DFT results

compound & space group & system & method & remark & highest phonon wavenumber at q = 0 (without LO–TO splitting) [cm^-1] & experimental value \\
\hline
indium(III) arsenide & - & (111) plane strained biaxially by +2.4% & DFT (PBEsol) & without LO-TO splitting & 205 & unstrained InAs (F-43m): highest zone-centre phonon = 217 cm⁻¹ (at room temperature, by Raman scattering) \\
MoWS₂Se₂ & P6̄m2 & - & GFN1-xTB (tight binding) & doubtful: it relaxed to a cell whose proportions differ from the given one's by over 8%; without LO-TO splitting & 436 & - \\
Ge₅Si & P3m1 & at 1 gigapascals & Tersoff (force field) & without LO-TO splitting & 432 & - \\
Cu₂SeTe & P6̄m2 & ε_[0001] = +0.8%, uniaxial & DFT-LDA & without LO-TO splitting & 196 & - \\
In2Ga3AuSb6 & P3m1 & - & PET-MAD-S 1.6 (machine-learned potential) & without LO-TO splitting & 215 & - \\
HfO2 & P42/nmc & +1% biaxial strain in the (110) plane & DFT (PBEsol) & without LO-TO splitting & 668 & unstrained HfO2 (P21/c): highest zone-centre phonon = 773 cm⁻¹ (Raman scattering) \\
In₂CuCo & P4/mmm & - & SevenNet-0 (machine-learned potential) & not the ground state; doubtful: it relaxed to a cell whose proportions differ from the given one's by over 8%; without LO-TO splitting & 175 & - \\
SiGe & R3̄m & (0001) plane strained biaxially by +0.5% & Tersoff (force field) & without LO-TO splitting & 500 & Si0.5Ge0.5 (diamond-type random alloy, Fd-3m): highest zone-centre phonon = 490 cm⁻¹ (film, 300 K, Raman scattering) \\
CuNaSe & P4/nmm & ε_[110] = +2%, uniaxial & DFT-LDA & without LO-TO splitting & 207 & - \\
magnesium orthosilicate & P3̄m1 & +2% strain along the [0001] axis, no transverse cell relaxation & DFT (PBEsol) & without LO-TO splitting & 927 & unstrained Mg2SiO4 (spinel, Fd-3m): highest zone-centre phonon = 837 cm⁻¹ (powder, micro-Raman) \\
In₂AsSb & P3m1 & (0001) plane strained biaxially by +2% & DFT (PBE) & without LO-TO splitting & 189 & - \\
Al₃InN₄ & Pm & at the lattice parameters of InGa₃N₄ & DFT (PBE) & without LO-TO splitting & 689 & - \\